Calculated properties

CaSn2ZnSe4 in P4mm (at 2 GPa) was studied in r2SCAN+rVV10, where its lattice constant a equals 5.030 Å, its lattice constant c equals 7.768 Å, its density equals 5.567 g/cm³, its mean distance to the nearest neighbour equals 2.705 Å and its mean distance from the Se site to its first shell of neighbours equals 2.734 Å.
Zr2TiC3 in P-3m1 was studied in DFT-PBE, where its density equals 6.106 g/cm³, its mean distance to the nearest neighbour equals 2.280 Å, its lattice constant a equals 3.250 Å, its lattice constant c equals 7.919 Å and its mean distance from the Zr site to its 6 nearest neighbours equals 2.324 Å.
ordered In0.25Ga0.5Al0.25As in Pm (ε_[010] = +2.4%, uniaxial) was studied in DFT-PBEsol, where its hole mass (harmonic mean over directions) equals 0.075 m_e, its energy relative to the unstrained cell equals 3.953 meV/atom and its uniaxial stress, positive in tension equals 2.219 GPa.
Within CHGNet 0.3.0 (machine-learned potential), Ba2FeNbO6 in P4/mmm is found to have a volume of 14 Å³ per atom.
InGaO3 in R3c (-1.6% biaxial strain in the (11-20) plane) was studied in PET-MAD-S 1.6 (machine-learned potential), where its energy relative to the unstrained cell equals 5.533 meV/atom and its mean in-plane stress, positive in tension equals -5.228 GPa.
Within WC, AlWN2 in P63/mmc (remark: doubtful: it includes the strain energy of another functional's geometry) is found to have a formation energy of -0.9 eV per atom.
Within DFT-PBE, Mn3Zn2Tl in P4/mmm is found to have a volume of 16 Å³ per atom.
LaYAl2O6 in R32 (+1.2% uniaxial strain along [11-20]) was studied in r2SCAN+D3(BJ), where its long-wavelength refractive index (mean over directions) equals 2.039.
ordered Hf0.5Zr0.25Ti0.25O2 in Pm was studied in MACE-MPA-0 (machine-learned potential), where its volume equals 12 Å³ per atom.
Within MACE-MPA-0 (machine-learned potential), MgCu5O6 in P3m1 is found to have a lowest optical phonon at the zone centre (negative if imaginary) of 35.22 cm⁻¹.
In2GaAl3N6 in Cm (+1.6% uniaxial strain along [010], other dimensions held) was studied in PBE0@PBE, where its calculated band gap equals 3.1 eV.
tetragonal ZrOS was studied in DFT (LDA), where its electron effective mass equals 0.39 electron masses.
Hf4Ti3N7 in C2/m was studied in DFT-PBEsol, where its density of states within about 0.4 eV of the Fermi level equals 0.368 states/eV per atom.
Experiment gives unstrained VSn2 (Fddd) a volume of 20.24 Å³/atom (diffraction). VSn2 in P6422 (+1.2% uniaxial strain along [0001]) was studied in DFT-PBEsol, where its volume equals 19 Å³ per atom.
ordered Mg0.5Zn0.5SnO2 in P4/nmm (P = 1 GPa) was studied in PBE+D3(BJ), where its change in volume equals -2.467 %.
GeSi3C4 in Cm (+2% biaxial strain in the (001) plane, other dimensions held) was studied in DFT-PBEsol, where its density of states within about 0.2 eV of the Fermi level equals 0.161 states/eV per atom.
Within DFT-PBE, rhombohedral LaAlO3 in R-3c (P = 2 GPa) (remark: doubtful: it includes the strain energy of another functional's geometry) is found to have an enthalpy relative to the Imma structure of -0.010 meV/atom.
Within DFT-r2SCAN, TiPS3 in R-3 (on the lattice of TiPSe3) is found to have a density of states within about 0.2 eV of the Fermi level of 0.377 states/eV per atom, a spin polarisation near the Fermi level of -8.06 % and a largest spin moment on one atom of 0.987 μB.
Within DFT-r2SCAN, Rb5CuSe3 in P-62m (+2% biaxial strain in the (11-20) plane) is found to have a lowest optical phonon at the zone centre (negative if imaginary) of 19.52 cm⁻¹.
Within DFT-r2SCAN, La2Ni2In in P4/mbm (+1.5% shear, axes [110] and [001]) is found to have a density of states within about 0.2 eV of the Fermi level of 0.663 states/eV per atom, an energy relative to the unstrained cell of 0.584 meV/atom and a shear stress of 0.553 GPa.
MnFe in P-6m2 was studied in SCAN, where its volume equals 10 Å³ per atom.
Fe2RhNi in P4/mmm (+1.5% [001] uniaxial strain, lateral dimensions fixed) was studied in DFT-PBE, where its mean distance to the nearest neighbour equals 2.534 Å, its shortest distance from Fe to its first shell of neighbours equals 2.480 Å and its longest distance from Fe to its first shell of neighbours equals 2.622 Å.
Within rVV10, ordered InTe0.5Se0.5 in R3m is found to have a lowest optical phonon at the zone centre (negative if imaginary) of 34.35 cm⁻¹.
Within HSE06@PBE, GaAlN2 in Cm is found to have a calculated band gap of 4.0 eV.
Mg3ZnO4 in P3m1 was studied in DFT (LDA), where its lattice constant a equals 3.213 Å, its lattice constant c equals 10.30 Å, its density equals 3.647 g/cm³ and its mean distance to the nearest neighbour equals 1.953 Å.
ordered Sn0.25Ge0.75S0.5Se0.5 in Pm (under biaxial strain of +1.6% in the (001) plane, other dimensions fixed) was studied in HSE06@PBE, where its calculated smallest direct gap equals 1.615 eV.
Ga2AlAsSb2 in Imm2 (+4.5% shear strain between [001] and [100]) was studied in HSE06@PBE, where its calculated band gap equals 0.0 eV.
In the lab, unstrained GaAs (F-43m) shows a volume of 22.59 Å³/atom (diffraction). Within MACE-MPA-0 (machine-learned potential), zinc-blende GaAs in F-43m (-1% uniaxial strain along [111]) is found to have a volume of 23 Å³ per atom.
Experiment gives unstrained Fe0.5Ni0.5 (alloy, Fm-3m) a saturation moment per atom of 1.56 μB (single crystal, 300 K, disordered, volume magnetization). L10 NiFe in P4/mmm (+1.5% biaxial strain in the (100) plane) was studied in WC, where its magnetic moment equals 1.6 μB per atom.
ordered Sn1.5Ge0.5SiN4 in Pm was studied in DFT-PBE, where its lattice constant a equals 8.334 Å, its lattice constant b equals 3.207 Å, its lattice constant c equals 8.391 Å, its density equals 5.053 g/cm³, its mean distance to the nearest neighbour equals 1.853 Å and its β of the conventional cell equals 119.0 °.
Measurements on CoBr2 (CdI2 type (C6), P-3m1) find a = 3.7, c = 6.13 Å. Measurements on CoBr2 (P-3m1) find a density of 4.9 g/cm³. CoBr2 in P-3m1 (spin polarisation off) was studied in rev-vdW-DF2, where its lattice constant a equals 3.568 Å, its lattice constant c equals 5.757 Å, its density equals 5.724 g/cm³ and its mean distance to the nearest neighbour equals 2.461 Å.
Within PET-OMat-S+D3(BJ) (machine-learned potential), ordered GaTe0.5Se0.5 in P-6m2 (P = 4 GPa) is found to have a volume of 25 Å³ per atom.